Simulation summary

MnFePtNi in P4mm, No. 99, -1.5% (100) biaxial strain by MACE-MPA-0 (machine-learned potential) → energy relative to the unstrained cell 6.331 meV/atom, mean in-plane stress, positive in tension -5.050 GPa
MgSnO₂ in P2₁/m, No. 11, -1% uniaxial strain parallel to [010] by revPBE+D3(BJ) → hole mass (harmonic mean over directions) 1.150 m_e, energy relative to the unstrained cell 0.350 meV/atom, uniaxial stress, positive in tension -0.621 GPa
PtIr₃ in P2/m, No. 10, constrained to the PtNi₃ lattice by GGA-PBE → mean distance to the nearest neighbour 2.523 Å, mean distance from the Ir site to its first shell of neighbours 2.669 Å
KLaSn2O6 in P4/mmm, +1% biaxial strain in the (110) plane by BLYP+D3(BJ) → theoretical band gap 0.65 eV
ordered Sn₀.₅Ge₀.₅ in P6₃mc, No. 186 by GGA-PBEsol → volume 28.4 Å³/atom
WP in F4̄3m, No. 216 by GGA-PBEsol → density of states within about 0.2 eV of the Fermi level 1.411 states/eV per atom, mean Fermi velocity 3.371 10⁵ m/s, energy relative to the WC type structure 1126 meV/atom
CaF2-type CoSi₂ by DFT-LDA → lowest optical phonon at the zone centre (negative if imaginary) 344.6 cm⁻¹
Ga2AlN3 in P3m1, at 8 GPa by HSE06@PBE → theoretical band gap 3.99 eV [lab value: Ga2AlN3 (alloy, P63mc): band gap = 4.09 eV (film, photoluminescence peak)]
NbMoN₂ in P6̄m2, No. 187, pressurized to 10 GPa by r²SCAN+rVV10 → density of states within about 0.2 eV of the Fermi level 0.417 states/eV per atom, mean Fermi velocity 5.147 10⁵ m/s
SnWTe4 in P2/m by rev-vdW-DF2 → mean distance from the Te site to its 3 nearest neighbours 2.894 Å
Cu2InScO4 in P-3m1 by GGA-PBE → density 5.326 g/cm³, mean distance to the nearest neighbour 1.927 Å, lattice constant a 3.302 Å, lattice constant c 11.59 Å, mean distance from the Sc site to its 6 nearest neighbours 2.152 Å
beta-tin-type InSb in I-4m2, -0.5% biaxial strain in the (001) plane by GGA-PBEsol → theoretical band gap 0.00 eV [lab value: unstrained InSb (sphalerite, F-43m): band gap = 0.17 eV (300 K, direct)]